Simulation summary

A15 Nb3Si (Pm-3n), -1.5% biaxial strain in the (001) plane by PBEsol => volume 15.9 A^3/atom [measured: unstrained Nb3Si (Pm-3m): volume 18.79 Å³/atom (diffraction)]
YTi₂BiO₆ (I4mm, No. 107) by PBEsol => volume 15.2 A^3/atom
Ag₂Al₅ (C2/m, No. 12) by AM05 => volume 16.2 A^3/atom
Zr₄Pt₄SnGeSi₂ (Pm, No. 6), uniaxially strained by +1.2% along [001] by HSE06 => volume 19.7 A^3/atom
In2CuMnS4 (Fmm2) by PBEsol => volume 21.9 A^3/atom
Cu₂MgGeSe₄ (I-4, No. 82) by PET-OMAD-S (machine-learned potential) => volume 22.3 A^3/atom
Zn₃GeS₄ (Pmm2, No. 25) by HISS => volume 21.5 A^3/atom
lonsdaleite germanium by GFN1-xTB (tight binding) => volume 24.4 A^3/atom [measured: Ge (Fd-3m): volume 22.63 Å³/atom (diffraction)]
MgZn2InGaO6 (Pm), +1.5% biaxial strain in the (001) plane by r2SCAN => volume 12.1 A^3/atom
CaFeSi2O6 (C2/c), spins ferromagnetic by r2SCAN (remark: doubtful: the run may have ended in a false, metastable or unconverged electronic or spin state) => volume 11.1 A^3/atom [measured: CaFeSi2O6 (C2/c): volume 11.25 Å³/atom (diffraction)]
CsO2Cl (Cmcm), +3% biaxial strain in the (100) plane by PBEsol => volume 23.4 A^3/atom
ZrV₃Co₄Ge₄ (Pm, No. 6) by PBEsol => volume 13.1 A^3/atom
In2Ga4AlSb7 (R3m), +1.5% biaxial strain in the (11-20) plane by PET-MAD-S 1.6 (machine-learned potential) => volume 31.4 A^3/atom
Al2GeSe (I-42d), -2.4% biaxial strain in the (001) plane by HSE06 => volume 23.1 A^3/atom
In₄AlP₃As₂ (Imm2, No. 44) by r2SCAN => volume 25.5 A^3/atom
thortveitite (scandium disilicate) (C2/m, No. 12), P = 3 GPa by r2SCAN => volume 11.3 A^3/atom [measured: Sc2Si2O7 (C2/m) at ambient pressure: volume 11.47 Å³/atom (diffraction)]